Calculated properties

1. hexagonal HfPdGa (#187): DFT-r2SCAN volume 17.0 Å^3/atom; vs observed: HfPdGa (P-62c): volume = 16.99 Å³/atom (293 K, diffraction)